Computed values

Compound & Space group & System & Theory & Remark & Result & experiment \\
\hline
Mg6Pd2AlGa & Pmm2 & +1% uniaxial strain along [010] & DFT-PBEsol & - & density of states within about 0.2 eV of the Fermi level 0.359 states/eV per atom; uniaxial stress, positive in tension 0.869 GPa & - \\
HfV$_2$SnS$_8$ & P2/m & alternating spin-up and spin-down (001) planes & r2SCAN+D3(BJ) & - & volume 20.2 Å³/atom & - \\
Y2TiPd6 & P6/mmm & - & DFT (LDA) & doubtful & net moment 0.00 μB/atom & - \\
LiNbIrTl & F-43m & cell parameters taken from LiNbIrAl & DFT-PBEsol & - & bulk modulus 269 GPa & - \\
NpO2 & Fm-3m & - & PBEsol+SOC & - & largest spin moment on one atom 2.742 μB; largest orbital moment on one atom, in size 2.381 μB & - \\
Ti$_2$ReGa$_2$ & P4/mbm & - & vdW-DF3-opt1 & - & density of states within about 0.2 eV of the Fermi level 0.401 states/eV per atom & - \\
GeSnO$_3$ & Pm-3m & - & DFT-r2SCAN & - & volume 13.0 Å³/atom & - \\
CaLaAuCd & F-43m & cell parameters taken from CaLaAuZn & DFT-r2SCAN & - & density of states within about 0.2 eV of the Fermi level 0.646 states/eV per atom; mean Fermi velocity 4.651 10⁵ m/s; shear modulus (Hill average) 23.15 GPa; Young's modulus (Hill average) 62.70 GPa; elastic constant C11 94.44 GPa; elastic constant C12 60.15 GPa & - \\
VMn$_4$Mo$_5$ & P4/mmm & - & DFT-HSE06 & - & density of states within about 0.2 eV of the Fermi level 0.622 states/eV per atom & - \\
C$_4$H$_7$I$_2$NSe$_2$ & Cc & - & DD-r2SCANH+SOC & - & calculated band gap 3.66 eV & - \\
Ba$_2$ZnGa & Imm2 & - & r2SCAN+SOC & - & mean Fermi velocity 3.810 10⁵ m/s & - \\
Bi$_2$CN$_2$O$_2$ & P-3m1 & - & SevenNet-l3i5 (machine-learned potential) & - & lowest optical phonon at the zone centre (negative if imaginary) 47.23 cm⁻¹ & - \\
rhombohedral BiAlO$_3$ & - & +1% (10-10) biaxial strain & evGW0@PBEsol & - & calculated smallest direct gap 4.030 eV & - \\
Heusler MnCo$_2$Si & Fm-3m & +2% (111) biaxial strain, out-of-plane dimension fixed & MS-PBEl & - & calculated band gap 0.00 eV & unstrained MnCo2Si (full-Heusler, Fm-3m): band gap 0 eV (metallic, no gap) \\
KTi2F7 & Cmmm, orthorhombic & - & HSE12s & - & net moment 0.20 μB/atom & - \\
cyclohexasulfur (sulfur) & - & P = 0.5 GPa & DFT (LDA) & - & volume 18.9 Å³/atom & S (R-3) at ambient pressure: volume 24.10 Å³/atom (diffraction) \\